HfCu5Al (space group P4/mmm) by GGA-PBEsol → lowest optical phonon at the zone centre (negative if imaginary) -75.59 cm⁻¹
monoclinic HfO2, under biaxial strain of +1% in the (010) plane by DD-PBE0 → calculated band gap 6.0 eV; vs measured: unstrained HfO2 (monoclinic, P21/c): band gap 5.7 eV
CsCuC2 (space group P4/mmm, no. 123) by DFT-LDA → mean electron effective mass 0.40 m_e
CuSiO3 (space group Pmma, no. 51), +3% [010] uniaxial strain by PBEsol+SOC (remark: not the ground state) → largest spin moment on one atom 0.635 μB, largest orbital moment on one atom, in size 0.067 μB
Ga2NP (space group R3m, no. 160), +2% [1-100] uniaxial strain by r²SCAN → density of states within about 0.2 eV of the Fermi level 0.055 states/eV per atom, energy relative to the unstrained cell 2.848 meV/atom, uniaxial stress, positive in tension 3.000 GPa
GeP (space group P-6m2) by MS-B86bl (remark: doubtful: it includes the strain energy of another functional's geometry) → energy relative to the P-3m1 structure 282.7 meV/atom
ordered MgTe0.25Se0.75 (space group Pm-3m, no. 221), under biaxial strain of +1% in the (111) plane by PBEsol+D3(BJ)-ATM → energy relative to the unstrained cell 1.692 meV/atom, mean in-plane stress, positive in tension 1.272 GPa
hexagonal Pd2Ge (space group P-62m, no. 189) by GGA-PBEsol → volume 15 Å³/atom
Ta2CSi (space group Pmn2_1, no. 31) by vdW-DF3-opt2 → density of states within about 0.2 eV of the Fermi level 0.329 states/eV per atom
PdAuIn2 (space group P4/mmm, no. 123), fixed PdNiIn2 cell by GGA-PBEsol → resistivity times mean free path, ρλ (in the basal plane) 10.55 10⁻¹⁶ Ω m², resistivity times mean free path, ρλ (along c) 11.38 10⁻¹⁶ Ω m²
Tl3InP2Bi2 (space group C2, no. 5) by MACE-MPA-0 (machine-learned potential) → bulk modulus 37 GPa
wurtzite GaP (space group P63mc), -0.75% biaxial strain in the (10-10) plane by GGA-PBEsol → lowest optical phonon at the zone centre (negative if imaginary) 72.13 cm⁻¹
Al5N2P2As (space group R3m, no. 160) by HSE → density of states within about 0.2 eV of the Fermi level 0.020 states/eV per atom
Sr2CaInO (space group P4/mmm) by HSE → bulk modulus 43 GPa
NiGaO3 (space group P63/mmc), -1% biaxial strain in the (11-20) plane by r²SCAN (remark: without LO-TO splitting) → highest zone-center phonon frequency 734 cm-1
HfTaMoRu (space group P4mm, no. 99) by GGA-PBEsol → elastic constant C13 141.0 GPa, elastic constant C33 375.9 GPa, elastic constant C44 77.61 GPa, Drude plasma energy (mean over directions) 5.636 eV, Drude plasma energy (in the basal plane) 5.874 eV, Drude plasma energy (along c) 5.126 eV
AlBN2 (space group Pmn2_1, no. 31), under biaxial strain of -0.5% in the (001) plane by HSE06+BSE → binding energy of the lowest direct exciton 0.362 eV, refractive index at 589 nm with excitons 2.193
ordered GaP0.25As0.5Sb0.25 (space group I-4, no. 82) by GGA-PBEsol (remark: without LO-TO splitting) → highest zone-center phonon frequency 334 cm-1
MgCd2STe2 (space group P3m1, no. 156) by DFT-LDA → mean electron effective mass 0.10 m_e
ordered CsBeBr1.5Cl1.5 (space group P1, no. 1) by PET-OMat-S (machine-learned potential) → formation energy -1.7 eV/atom
LiAg2SbS4 (space group I-4), +0.5% uniaxial strain along [110] by GGA-PBEsol → volume 23 Å³/atom
GeGaAsS (space group P3m1, no. 156) by HSE06+D3(BJ) (remark: doubtful: it includes the strain energy of another functional's geometry) → formation energy -0.4 eV/atom
ScAgGa (space group Imm2, no. 44) by HSE → formation energy -0.5 eV/atom
Sr8PtAu (space group C2/m, no. 12) by PET-OMat-S (machine-learned potential) → formation energy -0.4 eV/atom
BaSr5SSe3Te2 (space group Cm, no. 8), -2.4% [100] uniaxial strain by HSE → longest distance from Ba to its first shell of neighbours 3.341 Å, mean transverse strain 0.439 %
Ti2VSi3 (space group Amm2, no. 38) by HSE → lowest optical phonon at the zone centre (negative if imaginary) 172.3 cm⁻¹
Hf4GaGeC2 (space group P-6m2) by PET-OMat-S (machine-learned potential) → shear modulus (Hill average) 90.79 GPa, Young's modulus (Hill average) 223.6 GPa, elastic constant C11 264.6 GPa, elastic constant C12 87.92 GPa, elastic constant C13 83.89 GPa, elastic constant C33 213.4 GPa
Cu2HgPbS4 (space group I-42m, no. 121), under 3 GPa pressure by GGA-PBEsol (remark: without LO-TO splitting) → highest zone-center phonon frequency 311 cm-1
Heusler LiAg2In by HISS → calculated band gap 0.0 eV
CaAgBi (space group F-43m, no. 216) by PET-OMat-S (machine-learned potential) (remark: without LO-TO splitting) → highest zone-center phonon frequency 156 cm-1
Cu2ZnSiS4 (space group Pc, no. 7), under biaxial strain of +0.75% in the (001) plane by r²SCAN → volume 18 Å³/atom; vs measured: unstrained Cu2ZnSiS4 (Pmn21): volume 18.26 Å³/atom (296 K, diffraction)
AlB2-type TaB2 (space group P6/mmm, no. 191), under biaxial strain of +2.4% in the (10-10) plane by GGA-PBEsol (remark: doubtful; without LO-TO splitting) → highest zone-center phonon frequency 814 cm-1